Calculated properties

Crystal; Space group; Case; Theory; Remark; Result; lab value
tetragonal Ga₂MgTi; P4/mmm, #123; Cd atom occupying a Mg lattice site, substitution level 1/8; r2SCAN+D3(BJ)-ATM; doubtful: it includes the strain energy of another functional's geometry; substitution energy E_sub 0.46 eV; -
monoclinic Ag₈AsPSb; C2, #5; -; LDA; doubtful: it includes the strain energy of another functional's geometry; formation enthalpy 0.17 eV per atom; -
cubic Ge₃Ni₁₂Zn; Im3̄m, #229; -; PBEsol; -; formation enthalpy -0.29 eV per atom; -
γ-CuTi-type AgTi; -; -; r2SCAN; -; V/N 17.1 Å3/atom; AgTi (P4/mmm): volume 17.17 Å³/atom (diffraction)